crystal  symmetry  theory  ε<sub>s</sub>  lab value
CrGeO<sub>7</sub>Th  R3m, no. 160  r2SCAN meta-GGA  7  -
ordered Mg<sub>0.5</sub>Cd<sub>0.5</sub>SiAs<sub>2</sub>  P222<sub>1</sub>, no. 17  r2SCAN+rVV10  12  -
LiMgO<sub>4</sub>V  Cmcm, no. 63  r2SCAN meta-GGA  14  static permittivity 9.1 (microwave dielectric measurement)
LiBeAs  P4/nmm  HSE06 hybrid DFT  15  -
K2CdI2F2  I4/mmm  r2SCAN+rVV10  7  -
FIPb  Pnma, no. 62  r2SCAN+rVV10  26  -
NaPSn  R3m, no. 160  r2SCAN+rVV10  14  -
NaSbTe<sub>2</sub>  R-3m, no. 166  r2SCAN+rVV10  65  -
BeCMg  P4/nmm, no. 129  r2SCAN meta-GGA  22  -
C<sub>2</sub>LiN<sub>4</sub>Sc  C2/m, no. 12  DFT (PBEsol)  14  -
CaO<sub>3</sub>Si-walstromite  -  r2SCAN meta-GGA  9  static permittivity 6.6 (wollastonite, ceramic, at 1 MHz)
Sm3CuSnS7  P63  r2SCAN meta-GGA  15  -
half-Heusler BiLiMg  -  r2SCAN+rVV10  14  -
K3Ba3AsP2  Cmcm  r2SCAN+rVV10  21  -
β-PbO  Pbcm  r2SCAN+rVV10  75  static permittivity 25.9 (β-PbO massicot, orthorhombic)
F<sub>8</sub>Hg<sub>2</sub>NaTa  P2/m, no. 10  HSE06 hybrid DFT  5  -